Simulation summary

With PBEsol, we obtain for NaSeO4 (P-1) a calculated band gap Eg of 3.04 eV.

Calculations on ordered Cs2S0.5Se0.5 (P4/mmm) with HSE06 yield a calculated band gap Eg of 2.74 eV.

With HISS, we obtain for Ti2TaHfN4 (Cmmm) (keeping the HfZrTi2N4 lattice) a calculated band gap Eg of 0.00 eV.

Calculations on Pt3B (P6_322) with LDA (VWN) yield a calculated band gap Eg of 0.00 eV.

Calculations on HfCaNa2Te4 (P2/m) ((001) plane strained biaxially by -2.4%) with PBEsol yield a calculated band gap Eg of 0.00 eV.

With PBEsol0, we obtain for Sn3Ti2S4Se6 (P3m1) (keeping the Hf2Sn3S4Se6 lattice) a calculated band gap Eg of 1.12 eV.

Calculations on Sc2GeSe4 (R-3m) with MN12-SX yield a calculated band gap Eg of 0.00 eV.

With HSE06, we obtain for WO3 (P21/c) a calculated band gap Eg of 3.00 eV. Experiment gives WO3 (monoclinic) a band gap of 2.6 eV (approximate value).

Calculations on Cr3Ta4 (P6/mmm) (+2.4% uniaxial deformation along [0001]) with HISS+SOC yield a calculated band gap Eg of 0.00 eV.

Calculations on YScCS (R3m) with r2SCAN (remark: doubtful: the gap is so narrow that the bands may be crossed or inverted) yield a calculated band gap Eg of 0.04 eV.

Calculations on cubic strontium chloride (-2.4% uniaxial deformation along [110]) with HISS+SOC yield a calculated band gap Eg of 7.30 eV. As measured, unstrained SrCl2 (Fm-3m) has a band gap of 7.5 eV (Cl K and L2).

Calculations on ordered Mg0.8Hg0.2Se0.2Te0.8 (I-4) with HSE06 yield a calculated band gap Eg of 2.49 eV.

With HISS, we obtain for RuMo2TiN2 (Imm2) a calculated band gap Eg of 0.00 eV.

Calculations on HgCu2GeS2Te2 (C2) ((010) plane strained biaxially by +2%) with vdW-DF2 yield a calculated band gap Eg of 0.00 eV.

With mBJ, we obtain for ordered Sn0.5Si0.5Se2 (I-4) a calculated band gap Eg of 2.19 eV.

With SCAN, we obtain for AuLiH2 (R-3m) a calculated band gap Eg of 0.51 eV.